DFT results

Cu<sub>9</sub>O<sub>10</sub> (#2) was studied in r2SCAN+U+rVV10, where its volume equals 9.9 Å³/atom. As measured, NbAgK2S4 (Fddd) has a volume of 27.62 Å³/atom (diffraction). NbAgK<sub>2</sub>S<sub>4</sub> (#70) was studied in r2SCAN+rVV10, where its volume equals 27.4 Å³/atom. Experiment gives CsNbF6 (R-3) a volume of 18.22 Å³/atom (diffraction). Within r²SCAN, CsNbF6 (R-3) is found to have a volume of 18.1 Å³/atom. Within r²SCAN, SnZr<sub>2</sub>K<sub>2</sub>O<sub>7</sub> (#62) is found to have a volume of 14.5 Å³/atom.